DFT results

Calculations on RuRh in C2 (+1% biaxial strain in the (010) plane) with DFT (PBE) yield a N(E) within ~0.2 eV of E_F of 1.012 states/eV per atom.
Calculations on Li2TeO3 in No. 9 (-0.5% biaxial strain in the (100) plane) with mBJ yield a computed smallest valence-to-conduction band gap at the same k-point of 3.936 eV.
Calculations on MgZn3S2Se2 in Cm with DFT (PBEsol) yield a theoretical density of 4.251 g/cc, an average nearest-neighbor distance of 2.379 angstrom, a unit cell dimension a of 13.12 angstrom, a unit-cell edge length b of 3.926 angstrom, a unit cell dimension c of 6.812 angstrom and an angle β between the conventional lattice vectors a and c of 99.85 deg.
When InTe (I4/mcm) is measured, the Debye temperature is 169 K (single crystal, calorimetric, T^3 term of the specific heat). Calculations on InTe in No. 140 with DFT (PBEsol) yield a C44 of 18.53 GPa, a VRH Poisson's ratio of 0.235, a polycrystalline longitudinal elastic wave velocity v_l of 2.716 km/s, a polycrystalline shear wave velocity of 1.598 km/s and a Debye temperature Θ_D from the average sound velocity of 168.7 K.
With DFT (PBEsol), we obtain for Al5In2P2Sb5 in No. 8 a ΔH_f of -0.16 eV per atom.
With DFT (PBEsol), we obtain for β-PbCsI3 an electron effective mass of 0.17 mₑ.
With DFT (PBE), we obtain for Mg4As2O9 in No. 165 (-2.4% biaxial strain in the (0001) plane) a unit cell dimension a of 4.946 angstrom, a unit cell dimension c of 13.87 angstrom, a theoretical density of 4.421 g/cc, an average nearest-neighbor distance of 1.883 angstrom, a shortest center-to-vertex distance in the Mg coordination polyhedron of 1.997 angstrom and a longest Mg–X distance (X = first-shell neighbor) of 2.195 angstrom.
Calculations on Au5Co3 in No. 99 with EAM (force field) yield a cell volume per atom of 14.7 A^3/atom.
With DFT (PBE), we obtain for BiCu2 in No. 194 (at 6 GPa) a computed E_g of 0.00 eV.
Calculations on Zn2STe in P3m1 with DFT (PBE) yield a computed smallest valence-to-conduction band gap at the same k-point of 0.328 eV.
In experiments on TiMgO3 (R-3), the highest zone-centre phonon is 714 cm⁻¹ (powder, 293 K, Raman spectroscopy). With DFT (PBE), we obtain for TiMgO3 in No. 160 (remark: without LO-TO splitting) an ω_max(Γ) of 708 cm^-1.
With DFT-LDA, we obtain for Ba2SrIrO6 in Fm-3m (remark: not the ground state) a magnetic moment per atom of 0.18 μB/atom.
Calculations on Si5C7 in No. 38 with r2SCAN+rVV10 yield a cell volume per atom of 13.3 A^3/atom.
Calculations on Ta3NbC4 in C2/m with r2SCAN meta-GGA yield a cell volume per atom of 11.2 A^3/atom.
With optB88-vdW, we obtain for Janus SnSSe in P3m1 a lowest zone-center optical phonon frequency (negative if imaginary) of 134.2 cm^-1.
Calculations on ordered Ta0.5Nb0.5Bi in No. 44 with DFT (PBEsol) yield a bulk modulus K of 125 GPa.